First-principles data

hexagonal HfZrCSe (space group P6<sub>3</sub>mc, #186); PBEsol; DOS near E<sub>F</sub> (about ±0.2 eV) 0.182 states/eV per atom; Voigt–Reuss–Hill shear modulus 118.3 GPa; E<sub>VRH</sub> 287.8 GPa; elastic stiffness coefficient c<sub>11</sub> 299.6 GPa; elastic stiffness coefficient c<sub>12</sub> 86.85 GPa; elastic stiffness coefficient c<sub>13</sub> 109.0 GPa
alpha-Ta2C (space group P-3m1); HSE06; DOS near E<sub>F</sub> (about ±0.2 eV) 0.210 states/eV per atom; average band velocity magnitude at E<sub>F</sub> 5.135 10⁵ m/s
CrB (space group Cmcm), +1.5% shear strain between [001] and [010]; r2SCAN; DOS near E<sub>F</sub> (about ±0.2 eV) 0.605 states/eV per atom; average band velocity magnitude at E<sub>F</sub> 3.609 10⁵ m/s; ΔE vs. the undeformed cell 1.361 meV/atom; shear stress component 3.575 GPa
tetragonal ordered Zr<sub>2</sub>Ge<sub>0.5</sub>Si<sub>0.5</sub> (space group I422, #97); MS-B86bl; DOS near E<sub>F</sub> (about ±0.2 eV) 0.484 states/eV per atom
rhombohedral NiB<sub>4</sub> (space group R-3m, #166), -1% biaxial strain in the (0001) plane; r2SCAN; DOS near E<sub>F</sub> (about ±0.2 eV) 0.154 states/eV per atom; ΔE vs. the undeformed cell 1.958 meV/atom; mean in-plane stress σ<sub>∥</sub> (positive = tensile) -4.332 GPa
IrCuSn4 (space group P4/mmm); MS-B86bl; DOS near E<sub>F</sub> (about ±0.2 eV) 0.353 states/eV per atom
MgCu4Al (space group F-43m); PBEsol; DOS near E<sub>F</sub> (about ±0.2 eV) 0.462 states/eV per atom
tetragonal ordered ZrTiGe<sub>0.5</sub>Si<sub>0.5</sub> (space group P4mm, #99), +2% biaxial strain in the (001) plane, other dimensions held; LDA (VWN); DOS near E<sub>F</sub> (about ±0.2 eV) 0.928 states/eV per atom
tetragonal Ir<sub>3</sub>Li (space group P4/mmm, #123), on the lattice of Ir3Zn; MN12-SX (remark: doubtful); DOS near E<sub>F</sub> (about ±0.2 eV) 0.537 states/eV per atom
tetragonal ZrVRu<sub>2</sub> (space group P4/mmm, #123); optB86b-vdW; DOS near E<sub>F</sub> (about ±0.2 eV) 1.247 states/eV per atom; average band velocity magnitude at E<sub>F</sub> 2.261 10⁵ m/s
monoclinic ordered Ge<sub>0.8</sub>Sn<sub>0.2</sub> (space group C2/m, #12); r2SCAN; DOS near E<sub>F</sub> (about ±0.2 eV) 0.014 states/eV per atom
Ti2TaNbGe2 (space group P-4m2); revTPSS; DOS near E<sub>F</sub> (about ±0.2 eV) 0.575 states/eV per atom
tetragonal CaCdSe<sub>2</sub> (space group P4/mmm, #123), on the lattice of CaMgSe2; r2SCAN; DOS near E<sub>F</sub> (about ±0.2 eV) 0.072 states/eV per atom
tetragonal WPt<sub>3</sub>Zn<sub>2</sub> (space group P4/mmm, #123); AM05; DOS near E<sub>F</sub> (about ±0.2 eV) 0.401 states/eV per atom
tetragonal HfZr<sub>4</sub>Ga (space group P4/mmm, #123); optB88-vdW; DOS near E<sub>F</sub> (about ±0.2 eV) 1.153 states/eV per atom
Fe3Al2Sn (space group P-3m1); PBEsol; DOS near E<sub>F</sub> (about ±0.2 eV) 1.012 states/eV per atom; spin polarisation of the electronic states near the Fermi level -53.62 %; largest local magnetic moment (spin contribution) 0.450 μ_B
trigonal TiNb<sub>2</sub>Mo<sub>2</sub>N<sub>5</sub> (space group P3m1, #156); PBEsol; DOS near E<sub>F</sub> (about ±0.2 eV) 0.399 states/eV per atom; Voigt–Reuss–Hill shear modulus 210.8 GPa; E<sub>VRH</sub> 523.9 GPa; elastic stiffness coefficient c<sub>11</sub> 604.5 GPa; elastic stiffness coefficient c<sub>12</sub> 185.4 GPa; elastic stiffness coefficient c<sub>13</sub> 185.4 GPa
L12 Fe3Pt (space group Pm-3m), -1.5% biaxial strain in the (111) plane; r2SCAN; DOS near E<sub>F</sub> (about ±0.2 eV) 0.839 states/eV per atom; average band velocity magnitude at E<sub>F</sub> 3.268 10⁵ m/s; spin polarisation of the electronic states near the Fermi level -73.06 %; largest local magnetic moment (spin contribution) 3.080 μ_B; ΔE vs. the undeformed cell 0.099 meV/atom; mean in-plane stress σ<sub>∥</sub> (positive = tensile) -1.742 GPa [experimental value: unstrained Fe3Pt (Pm-3m): ordered moment 2.7 μB (for Fe)]
Nb4W2Mo3 (space group P-3m1); optB86b-vdW; DOS near E<sub>F</sub> (about ±0.2 eV) 0.523 states/eV per atom
tetragonal ScTiNbAu (space group P4mm, #99); PBEsol; DOS near E<sub>F</sub> (about ±0.2 eV) 1.112 states/eV per atom; Voigt–Reuss–Hill shear modulus 41.79 GPa; E<sub>VRH</sub> 112.7 GPa; elastic stiffness coefficient c<sub>11</sub> 151.2 GPa; elastic stiffness coefficient c<sub>12</sub> 117.5 GPa; elastic stiffness coefficient c<sub>13</sub> 100.4 GPa
tetragonal NiCuSn (space group I4/mmm, #139); LDA; DOS near E<sub>F</sub> (about ±0.2 eV) 0.397 states/eV per atom
tetragonal CaAg<sub>2</sub>Ge<sub>2</sub> (space group I4/mmm, #139), on the lattice of CaNi2Ge2; LAK; DOS near E<sub>F</sub> (about ±0.2 eV) 0.231 states/eV per atom
IrCu2 (space group C2/m); PBEsol; DOS near E<sub>F</sub> (about ±0.2 eV) 1.185 states/eV per atom
Ti3Pd5 (space group P4/mmm); optB88-vdW; DOS near E<sub>F</sub> (about ±0.2 eV) 0.723 states/eV per atom